protoenstatite (magnesium metasilicate), (001) plane strained biaxially by +1.2% by DFT-LDA => electron effective mass 0.43 m0
InAl2F9 in P4/mmm by DFT (PBE) => formation energy per atom -3.07 eV atom⁻¹
Ge3Si3N8 in R3, under +1.5% shear between [0001] and [11-20] by PET-OMat-S (machine-learned potential) => energy difference ΔE with respect to the unstrained lattice 0.832 meV atom⁻¹, τ 1.654 GPa
Cs2ZnS2 in Ibam, (001) plane strained biaxially by +4.5% by DFT-LDA => maximum first-shell Cs–neighbour separation r_max 3.993 Å, εzz (z normal to the (001) plane) -1.702 %
BiRu2AsO6 in R3, (0001) plane strained biaxially by -0.5% by DFT (PBEsol) => energy difference ΔE with respect to the unstrained lattice 0.616 meV atom⁻¹, average in-plane stress (tensile positive) -1.593 GPa
α-SnO in P4/nmm, -1.5% biaxial strain in the (001) plane by PBE+D3(BJ) => εzz (z normal to the (001) plane) 0.849 %
gallium phosphate (GaPO4) in I-4, +3.6% [110] uniaxial strain by r2SCAN meta-GGA => c-axis length 7.318 Å, ρ 2.978 g/cm^3, average distance from each atom to its closest neighbor 1.580 Å, minimum distance from P to its nearest neighbors 1.530 Å, maximum first-shell P–neighbour separation r_max 1.532 Å, mean transverse normal strain -0.591 % [experiment: unstrained GaPO4 (α-quartz homeotype, P3121): density = 3.57 g/cm³ (single crystal, 298 K)]
IrCo2Ni in Pmm2 by PET-OMat-S (machine-learned potential) => lowest zone-centre optic mode frequency (negative when imaginary) 118.7 cm-1
aluminum nitride (AlN) in P6_3/mmc, -0.75% [11-20] uniaxial strain by DFT (PBEsol) (remark: without LO-TO splitting) => maximum zone-center phonon frequency (no LO-TO splitting) 787 cm-1 [experiment: AlN (F-43m): highest zone-centre phonon = 646 cm⁻¹ (film, infrared spectroscopic ellipsometry)]
HfSiCSn in P3m1 by rev-vdW-DF2 => formation energy per atom 0.29 eV atom⁻¹
TaW2 in Fmmm, (001) plane strained biaxially by -2.4% by DFT (PBE) (remark: without LO-TO splitting) => maximum zone-center phonon frequency (no LO-TO splitting) 188 cm-1
δ-titanium nitride by DFT (PBE) (remark: without LO-TO splitting) => maximum zone-center phonon frequency (no LO-TO splitting) 505 cm-1
ellisite (Tl3AsS3) in R3m by rSCAN (remark: doubtful: it includes the strain energy of another functional's geometry) => formation energy per atom -0.40 eV atom⁻¹
InAl3N4 in P3m1, (0001) plane strained biaxially by +2% by DFT (PBEsol) => a-axis lattice constant 3.271 Å, c-axis length 20.67 Å, ρ 4.367 g/cm^3, average distance from each atom to its closest neighbor 1.922 Å, minimum distance from Al to its nearest neighbors 1.881 Å, maximum first-shell Al–neighbour separation r_max 1.964 Å
B2 CuZr by DFT (PBEsol) => formation energy per atom -0.11 eV atom⁻¹
Mn2Pd in P-3m1 by SevenNet-l3i5 (machine-learned potential) => formation energy per atom 0.12 eV atom⁻¹
KAgBr2 in P-3m1, -0.75% biaxial strain in the (0001) plane by DFT (PBEsol) => volume 27.9 A^3/atom
HfZrSe4 in I-4m2 by DFT (PBE) => ρ 5.982 g/cm^3, average distance from each atom to its closest neighbor 2.661 Å, a-axis lattice constant 5.331 Å, c-axis length 11.44 Å, ⟨d⟩ from the Se site to its 3 NNs 2.670 Å
HfTi3Si4 in Pm, +2% biaxial strain in the (001) plane by DFT (PBEsol) => maximum first-shell Ti–neighbour separation r_max 2.803 Å, εzz (z normal to the (001) plane) -1.659 %
InAl2Sb3 in I-4m2 by PET-MAD-S 1.6+D3(BJ) (machine-learned potential) => lowest zone-centre optic mode frequency (negative when imaginary) 45.43 cm-1
zirconium trisulfide (ZrS3) in P2_1/m, ε_biax = +2% in the (001) plane, all other strains zero by r²SCAN+D3(BJ) => energy difference ΔE with respect to the unstrained lattice 7.848 meV atom⁻¹, average in-plane stress (tensile positive) 2.897 GPa
Ru4IrCu3Al6 in Amm2, (001) plane strained biaxially by +1.5% by r2SCAN meta-GGA => maximum first-shell Al–neighbour separation r_max 3.198 Å, εzz (z normal to the (001) plane) -1.133 %
Y3C2Br in P-3m1, (0001) plane strained biaxially by +1.5% by DFT-LDA => εzz (z normal to the (0001) plane) -0.906 %
Ba2SbNbO6 in P4/mmm by MACE-MPA-0 (machine-learned potential) => formation energy per atom -2.54 eV atom⁻¹